- Cd3Mg3SSe5 [P3m1]: vdW-DF-cx cell volume per atom 27.5 Å³/atom
- RbNa2Bi [Cmcm]: HSE06 (remark: doubtful: it includes the strain energy of another functional's geometry) energy relative to the Fm-3m phase 13.13 meV per atom
- UCoGa [P-62m]: LDA (remark: doubtful: it includes the strain energy of another functional's geometry) E_f -0.29 eV per atom
- Na2H4InO4F [P4/nmm]: r2SCAN E_f -1.57 eV per atom
- orthorhombic tridymite (silica) [C222_1]: PBEsol cell volume per atom 15.3 Å³/atom [experiment: volume 15.08 Å³/atom (diffraction)]
- Cr3Al4 [I4/mmm], -2.4% equibiaxial strain in (001): SCAN+rVV10 net spin moment 0.30 μB per atom
- Mg2CdZnTe4 [I-42m], -1% biaxial strain in the (001) plane: PBEsol theoretical VBM–CBM gap 1.54 eV
- KNbO3 [Amm2], +1.5% shear strain between [001] and [100]: revPBE0 (remark: doubtful: the cells may differ in a second way, such as a distortion that only some of them made, so their differences needn't come from the stated change) theoretical minimum vertical band gap 5.381 eV